With HSEsol, we obtain for CsRbCu2Hf2N4 (I-42m, #121) a calculated min. direct gap of 1.845 eV.

Calculations on Y2Sc3AlN6 (Cm, #8) with DFT-HSE06 yield a calculated min. direct gap of 1.554 eV.

Calculations on an atomically thin sheet of GaSBr (+1% biaxial strain in its plane) with DFT-r2SCAN yield a calculated min. direct gap of 1.896 eV.

With DFT (LDA), we obtain for Al4As3PO16 (I-4, #82) (+3% uniaxial strain along [001]) a calculated min. direct gap of 4.208 eV.

Calculations on SrAl2ZrO6 (R32, #155) with SCAN yield a calculated min. direct gap of 4.107 eV.

With GW (G₀W₀@LDA), we obtain for ordered AlAs0.5Sb0.5 (P-4m2, #115) a calculated min. direct gap of 1.086 eV.

Calculations on SnO2 (P6222, #180) with DFT-PBEsol yield a calculated min. direct gap of 1.736 eV. As measured, SnO2 (P42/mnm) has a band gap of 3.6 eV (300 K, optical).

Calculations on Hf3ZrO8 (P-4m2) with RPBE yield a calculated min. direct gap of 4.324 eV.

With RPBE, we obtain for Na3PAs2Br2 (Fmm2) a calculated min. direct gap of 0.860 eV.

With GW (G₀W₀@PBE), we obtain for ε-FeSi (at 4 GPa) (remark: doubtful: the step to a band edge, which was taken from another method's bands, may not hold here) a calculated min. direct gap of 0.210 eV. Experiment gives FeSi (cubic FeSi (B20), P213) at ambient pressure a smallest direct gap of 0.07 eV (single crystal, 7 K, spectroscopic ellipsometry).

Calculations on Li2TiGeO5 (P4/nmm, #129) with DFT-HSE06 yield a calculated min. direct gap of 5.786 eV.

With GW (G₀W₀@PBE), we obtain for ScCu2InO4 (P2/m) a calculated min. direct gap of 2.406 eV.